Computed values

LDA predicts that PdGa₂Si₂ (P-3m1, No. 164) (on the lattice of PdAl2Si2) has a mean nearest-neighbor separation of 2.453 angstrom and a Ga-site bond length averaged over the 7 nearest neighbours of 2.633 angstrom. PBEsol predicts that Hf₃ZrNb₂N₆ (P-3m1, No. 164) has an electronic DOS in a window of about ±0.4 eV centered on the Fermi energy of 0.346 states/eV per atom. r2SCAN predicts that orthorhombic Ca2Si (Pnma) (-2% uniaxial strain along [010]) (remark: without LO-TO splitting) has a maximum zone-center phonon frequency (no LO-TO splitting) of 273 cm-1. PBE+U gives MnHg2TeO6 (P-1) a highest spin magnetic moment among all atomic sites of 4.590 μ_B. optB86b-vdW gives HfTa3C4 (Pmmm) (remark: doubtful: it includes the strain energy of another functional's geometry) a heat of formation of -0.8 eV per atom. r2SCAN gives Zn₂Bi (I4₁/amd, No. 141) (remark: doubtful: it includes the strain energy of another functional's geometry) a heat of formation of 0.3 eV per atom. PBEsol gives GePb5C2 (R3m) a heat of formation of 0.8 eV per atom. MACE-MPA-0 (machine-learned potential) gives Pb2Ge5Si5 (P3m1) an atomic volume of 25 Å^3/atom. LDA gives PtPdTe₄ (P2₁/c, No. 14) (-2.4% uniaxial strain along [001]) an energy difference ΔE with respect to the unstrained lattice of 3.762 meV per atom and a uniaxial stress σ (positive in tension) of -2.140 GPa. PET-OMat-S (machine-learned potential) gives Mg₃ZnS₄ (Pm-3m, No. 221) a lowest zone-centre optic mode frequency (negative when imaginary) of 22.34 cm-1. HSE06@PBE gives rock salt ZnO (-3% biaxial strain in the (110) plane, other dimensions held) a computed min. direct gap of 3.810 eV. Measurements on unstrained ZnO (wurtzite, P63mc) find a band gap of 3.2 eV. PBEsol predicts that In2AlAs3 (Cc) (+2% biaxial strain in the (010) plane) has an energy difference ΔE with respect to the unstrained lattice of 7.658 meV per atom and an avg. in-plane stress (+ = tension) of 2.310 GPa. PBEsol predicts that GeSi₅N₈ (Pm, No. 6) (+3% biaxial strain in the (001) plane) has an electron effective mass m* of 0.48 m_e. MACE-MPA-0 (machine-learned potential) gives BaAu4Sb2 (R-3m) a heat of formation of -0.3 eV per atom. PBE gives 6H-SiC (P6₃mc, No. 186) (started as P63mc) a computed min. direct gap of 3.125 eV. In the lab, SiC (3C, F-43m) shows a smallest direct gap of 6.0 eV (298 K). PBE gives Ca2HfZrO6 (Fm-3m) a heat of formation of -3.2 eV per atom. SevenNet-l3i5 (machine-learned potential) predicts that Li2PbNb2O7 (I4/mmm) has a lowest zone-centre optic mode frequency (negative when imaginary) of -160.8 cm-1. PET-OMat-S (machine-learned potential) predicts that MnFeNi6 (P4/mmm) (+1.2% biaxial strain in the (001) plane) has an atomic volume of 11 Å^3/atom. MACE-MPA-0 (machine-learned potential) gives LiGaSiO₄ (C2/m, No. 12) a lowest zone-centre optic mode frequency (negative when imaginary) of 101.4 cm-1. PBE gives InGaO₃ (R-3c, No. 167) an atomic volume of 11 Å^3/atom. Measurements on InGaO3 (P63/mmc) find a volume of 11.42 Å³/atom (diffraction). PET-MAD-S 1.6+D3(BJ) (machine-learned potential) gives InGaPAs (Pm, No. 6) (+2.4% biaxial strain in the (100) plane) an atomic volume of 24 Å^3/atom. SevenNet-l3i5 (machine-learned potential) gives MgZnO₂ (I-42d, No. 122) a heat of formation of -2.0 eV per atom. MACE-MPA-0 (machine-learned potential) gives Ni₂PdSn (F-43m, No. 216) (remark: without LO-TO splitting) a maximum zone-center phonon frequency (no LO-TO splitting) of 187 cm-1. PBE gives rutile NiF2 (P42/mnm) (+1.6% biaxial strain in the (001) plane, other dimensions held) a net magnetic moment μ of 0.0 μB/atom.